First-principles data

1. GdCu [Pm-3m]: r²SCAN volume 21 Å³ per atom [lab value: volume = 21.47 Å³/atom (diffraction)]
2. Rb2VF2Br4 [I4/mmm], (101) surface plane, 11.6 Å film: HSE06 (remark: doubtful: the step to a band edge, which was taken from another method's bands, may not hold here) calculated band gap 2.2 eV
3. Ta4NbC5 [I4/m], (001) surface plane, 8.9 Å film: r2SCAN+SOC calculated band gap 0.0 eV
4. Ti4NbAl5 [Cm]: PBEsol density of states within about 0.4 eV of the Fermi level 0.773 states/eV per atom
5. Pt5B2 [P-1], B_i×, 28-atom cell: HISS density of states within about 0.4 eV of the Fermi level 0.246 states/eV per atom
6. BaMg2AgZn [I4mm], (100) surface plane, 4.6 Å film: r2SCAN+SOC surface energy 0.7 J/m²
7. Pd2Au3In2 [C2/m]: vdW-DF3-opt2 (remark: doubtful: it includes the strain energy of another functional's geometry) formation energy -0.3 eV per atom
8. UCu2P2 [P-3m1]: HSE06 net magnetic moment 0.4 μB per atom
9. Rb3AuI2 [I4/mmm], (100) surface plane, 10.2 Å film: r2SCAN+D4 ionization potential 5.0 eV
10. Ca4MgSe5 [R-3m], Se_i×, 40-atom cell, from the pure elements: PET-OMAD-S (machine-learned potential) formation energy 1.9 eV
11. MgZn2S2Te [Imm2]: PET-OMat-S (machine-learned potential) formation energy -0.8 eV per atom
12. In5Al2Sb7 [Cm], Hg substituting for Al (site 1 of 2), 1 in 6: LDA (remark: doubtful: it includes the strain energy of another functional's geometry) substitution energy 0.7 eV